DFT results

| compound | space group | case | theory | remark | maximum zone-center phonon frequency (no LO-TO splitting) [cm-1] | experiment |
|---|---|---|---|---|---|---|
| KLaZr2O6 | Fm-3m | - | DFT-PBEsol | without LO-TO splitting | 858 | - |
| Al2PAs | Cm | - | PET-MAD-S 1.6 (machine-learned potential) | without LO-TO splitting | 423 | - |
| TiSiC$_2$ | Cm | - | SevenNet-0 (machine-learned potential) | without LO-TO splitting | 769 | - |
| inverse perovskite Ca$_3$SnO | - | +0.75% uniaxial strain along [001] | DFT (LDA) | without LO-TO splitting | 329 | - |
| RbBr | Pm$\bar{3}$m | - | DFT (LDA) | without LO-TO splitting | 89 | RbBr (Fm-3m): highest zone-centre phonon = 88 cm⁻¹ (film, far-infrared transmission) |
| Cd$_3$SnTe$_4$ | Pm$\bar{3}$m | - | PET-OMat-S (machine-learned potential) | without LO-TO splitting | 102 | - |
| cubic CsO4Cl | F-43m | +1.2% biaxial strain in the (111) plane | revPBE | without LO-TO splitting | 999 | - |
| magnesite (MgCO$_3$) | - | at 5 GPa | DFT-PBEsol | without LO-TO splitting | 1471 | MgCO3 (R-3c) at ambient pressure: highest zone-centre phonon = 1446 cm⁻¹ (single crystal, Raman) |
| Li2VNbSe6 | P4/m | - | PET-OMat-S (machine-learned potential) | without LO-TO splitting | 223 | - |
| LuPd3 | Pm-3m | - | DFT-PBEsol | without LO-TO splitting | 184 | - |
| Ge$_2$SbGaSe$_5$ | P3m1 | - | DFT (LDA) | without LO-TO splitting | 219 | - |
| TiSiO$_4$ | Cmmm | - | DFT-PBEsol | without LO-TO splitting | 851 | - |